Calculated properties

| Crystal | Space group | Functional | Atomic volume [Å³ per atom] | expt. |
|---|---|---|---|---|
| Rh2Ge3Te3 | R-3 | r2SCAN+rVV10 | 22.5 | - |
| lithium yttrium zinc arsenide Li₂YZn₂As₂ | No. 166 | r²SCAN | 17.2 | - |
| Hg6(AsO4)(BO3) | R3 | r²SCAN | 18.1 | - |
| lithium calcium iron arsenide LiCaFeAs₂ | No. 14 | GGA-PBEsol | 19.4 | - |
| K₂NaPO₄ | No. 121 | r2SCAN+rVV10 | 15.8 | - |
| MoN₂H₂ | No. 160 | vdW-DF3-opt2 | 8.0 | - |
| Chevrel phase LuMo₆S₈ | - | r²SCAN | 18.0 | - |
| cinnabar-type HgSe | - | optB86b-vdW | 26.4 | HgSe (F-43m): volume 28.15 Å³/atom (diffraction) |